Computed values

Within an optimally tuned hybrid with spin-orbit coupling, tetragonal Hf$_3$GeO$_8$ (space group I$\bar{4}$2m) is found to have a computed E$_g$ of 7.07 eV. Within r²SCAN+rVV10, tetragonal CuIn$_2$PSe$_2$ (space group I$\bar{4}$m2) is found to have a largest eigenvalue of κ$_{lat}$ (r2SCAN, phonon BTE, T = 300 K) of 10.35 W/m-K and an isotope effect P = κ$_{pure}$/κ$_{nat}$ − 1 on the lattice thermal conductivity at 300 K in vdW-corrected r2SCAN of 0.59 %. Within a fit to the RPA's screening (on r²SCAN's bands), Mg2HgTe3 (space group Cc) is found to have a range-separation parameter of 1.09 Å⁻¹. Within TASK, CdI2-type SiS2 (space group P-3m1) is found to have a computed E$_g$ of 2.31 eV. Within r²SCAN+rVV10, the (001) monoclinic ErBiCl$_6$ surface (space group C2) is found to have a γ$_{surf}$ of 0.08 J m⁻². Within DFT-HSE06, rhombohedral SrHgS$_2$ (space group R$\bar{3}$m) is found to have a computed smallest direct gap of 3.84 eV, a density of 4.28 g cm⁻³ and a decomposition energy ΔE$_d$ (compound minus competing phases) of 36 meV/atom. Within DFT-HSE06, orthorhombic Cs$_2$HfS$_3$ (space group Cmcm) is found to have a mean atomic volume of 34.0 Å³/atom. tetragonal YOF was studied in HSE06 with spin-orbit coupling where it matters, averaged at 300 K, over all directions, where its average hole effective mass (HSE06) equals 1.73 mₑ. Within r²SCAN+U with the gap of HSE06, with independent particles, monoclinic GaCrO$_3$ (space group C2/c) is found to have a film k at 248 nm of 0.10 and a Re(ñ) of the film at 248 nm of 2.35. cubic Zr$_{12}$Tl$_3$Sn (space group Im$\bar{3}$m) was studied in DFT-r2SCAN, where its computed E$_g$ equals 0.00 eV. trigonal PtAs (space group P$\bar{3}$m1) was studied in DFT-r2SCAN, where its computed E$_g$ equals 0.00 eV. Within DD-r²SCANH with spin-orbit coupling, cubic ordered Mg$_{0.125}$Zn$_{0.875}$Se (space group F$\bar{4}$3m) is found to have a computed E$_g$ of 2.81 eV. Within DFT-r2SCAN, orthorhombic Pb$_2$ZrS$_4$ (space group Pbam) is found to have a shear modulus G of 18 GPa and a Young's modulus of 46 GPa. Within PET-OMat, anharmonic (SCPH), on a structure that the potential relaxed and DFT didn't, chalcopyrite CuGaS$_2$ (space group I$\bar{4}$2d) (temperature: 300) is found to have a static frequency of the softest supercell mode at 300 K from SCPH with an MLIP of 44 cm^-1, a static frequency of the softest cell-doubling mode at 300 K (SCPH, machine-learned potential) of 62 cm^-1, a lowest static optical phonon frequency at Γ, if that mode is polar (SCPH, ML potential, 300 K) of 72 cm^-1, an anharmonicity measure σ including zero-point motion at 300 K from SCPH with a machine-learned potential of 0.27, a vibrational contribution to the free energy at 300 K by SCPH with a machine-learned force field (MLFF) of -10.0 meV/atom and a SCPH stabilisation temperature with a machine-learned force field of 0.0 K. tetragonal HfTa$_2$N (space group P4/nmm) was studied in DFT-r2SCAN, where its CIELAB a* − b* equals 2.7. Li2MgTiO4 (space group P2/m) was studied in r²SCAN+rVV10, where its density equals 3.49 g cm⁻³ and its atomization energy per atom equals 5.57 eV/atom. orthorhombic ZnBeO$_2$ (space group Pna2$_1$) (temperature: 300) was studied in DFT-HSE06, where its κ$_L$ along the highest-κ$_L$ direction (BTE, HSE06, 300 K) equals 23.82 W/m-K, its average lattice thermal conductivity without isotope scattering at 300 K from the Boltzmann transport equation using HSE06 equals 23.71 W/m-K, its 4ph share of the total scattering rate of heat-carrying phonons at 300 K (HSE06 phonon BTE) equals 3.7 %, its phonon mean-free-path at a normalised accumulated thermal conductivity of 0.5 at 300 K (Peierls–Boltzmann equation, HSE06) equals 196.2 nm, its lattice thermal conductivity κ$_a$ at 300 K (Boltzmann transport, HSE06 hybrid functional) equals 20.34 W/m-K and its κ$_{ph}$,b (300 K, HSE06 BTE) equals 23.74 W/m-K. orthorhombic Li$_3$SbSe$_4$ (space group Pmn2$_1$) was studied in r²SCANh, where its mean atomic volume equals 25.4 Å³/atom. Within Boltzmann equation in the hybrid HSE06, Sr2OTe (space group P4/nmm) (temperature: 300) is found to have an average lattice thermal conductivity at 300 K from the Boltzmann transport equation (HSE06) of 3.53 W/m-K, a smallest principal value of the HSE06 BTE lattice thermal conductivity tensor at 300 K of 2.72 W/m-K, a ratio of maximum to minimum directional lattice thermal conductivity at 300 K from the Boltzmann transport equation with HSE06 of 1.44, a mean relative phonon linewidth at 300 K (BTE, HSE06) of 2.31 % and a relative coherence contribution to the lattice thermal conductivity at 300 K (BTE, HSE06) of 4.45 %. the (111) tetragonal Cs$_3$P$_7$ surface (space group P4$_1$) was studied in DFT-r2SCAN (remark: perhaps lowered by a distortion), where its γ$_{surf}$ equals 0.17 J m⁻². orthorhombic SmPdSn (space group Pnma) was studied in DFT-r2SCAN, where its mean atomic volume equals 22.9 Å³/atom. Measurements on SmPdSn (Pnma) find a volume of 22.48 Å³/atom (diffraction). the (100) cubic BaSrInSbO$_6$ surface (space group F$\bar{4}$3m) was studied in DFT-r2SCAN (remark: may be polar), where its γ$_{surf}$ equals 1.20 J m⁻². Sr2Ca2Bi2O (space group I4/mmm) was studied in G₀W₀@r²SCAN, with spin-orbit coupling where it matters, at 300 K, where its hole DOS effective mass (G0W0) equals 0.34 mₑ. LN-type ZnSnO$_3$ was studied in HSEsol, where its computed smallest direct gap equals 3.30 eV, its density equals 7.04 g cm⁻³ and its decomposition energy ΔE$_d$ (compound minus competing phases) equals 33 meV/atom. In experiments on it, the band gap is 3.4 eV. CaMgSi$_2$O$_6$ diopside was studied in DD-RSH-CAM, where its computed E$_g$ equals 9.24 eV. CrB-type MoB was studied in DFT-r2SCAN, where its total magnetic moment per atom equals 0.00 μB/atom. Within HSE06 (with r²SCAN's spin-orbit coupling added), orthorhombic Y$_2$Te$_3$ (space group Fddd) (gap: HSE06, wavelength: 589, thickness: 500) is found to have a computed band gap with SOC of 0.92 eV and a computed lowest direct gap minus fundamental gap (SOC included) of 0.00 eV. ErFe6Ga6 (space group Immm) was studied in DFT-r2SCAN (remark: 4f levels left out), where its computed E$_g$ equals 0.00 eV. Within DFT-PBEsol, hexagonal Sr$_3$In (space group P6$_3$/m) is found to have a mean atomic volume of 41.0 Å³/atom. Within DFT-r2SCAN, chalcopyrite CdSiAs$_2$ (remark: without LO-TO splitting) is found to have a highest phonon wavenumber at q = 0 (without LO–TO splitting) of 386 cm^-1. rhombohedral Sb$_2$Se$_2$S (space group R$\bar{3}$m) (carriers: electrons) was studied in HSE06 with spin-orbit coupling where it matters, where its CBM effective mass equals 0.17 mₑ. hexagonal WRh$_3$ (space group P6$_3$/mmc) was studied in DFT-r2SCAN, where its density equals 14.56 g cm⁻³, its decomposition energy ΔE$_d$ (compound minus competing phases) equals -47 meV/atom, its atomization energy per atom equals 6.35 eV/atom and its density of states at the Fermi level equals 0.77 per eV per atom.